- orthorhombic CaY₂Bi₂HfO₄ [Amm2, no. 38]: DFT (r2SCAN) magnetic moment per atom 0.00 μB/atom
- orthorhombic In₃TeS₂Cl₃ [Cmc2₁, no. 36]: r2SCAN+rVV10 magnetic moment per atom 0.00 μB/atom
- tetragonal Na₇SBr₂ [P4/mmm, no. 123]: r2SCAN+rVV10 magnetic moment per atom 0.00 μB/atom
- tetragonal MnFeAl₂ [I4/mmm, no. 139]: DFT (r2SCAN) magnetic moment per atom 0.00 μB/atom [experiment: MnFeAl2 (alloy, Pm-3m): saturation moment per atom 0.4725 μB (5 K, vibrating sample magnetometry)]
- cubic CsNb₂O₆ [Fd3̄m, no. 227]: DFT (r2SCAN) magnetic moment per atom 0.11 μB/atom
- Cs2Te3 [Pnma]: hybrid DFT (HSE06) magnetic moment per atom 0.00 μB/atom
- Y5RhAu9 [Cm]: DFT (r2SCAN) magnetic moment per atom 0.00 μB/atom
- orthorhombic Fe₂Pd₃ [Cmcm, no. 63]: DFT (r2SCAN) magnetic moment per atom 1.51 μB/atom
- cubic Ba₄Pd₃Si₁₆As₄ [P4̄3n, no. 218]: DFT (r2SCAN) magnetic moment per atom 0.00 μB/atom
- tetragonal Nb₅Te₄ [I4/m, no. 87]: DFT (r2SCAN) magnetic moment per atom 0.00 μB/atom
- tetragonal Sn₄GePI [I4̄, no. 82]: r2SCANh magnetic moment per atom 0.00 μB/atom
- CaRe4Si2 [Cmmm]: DFT (r2SCAN) magnetic moment per atom 0.00 μB/atom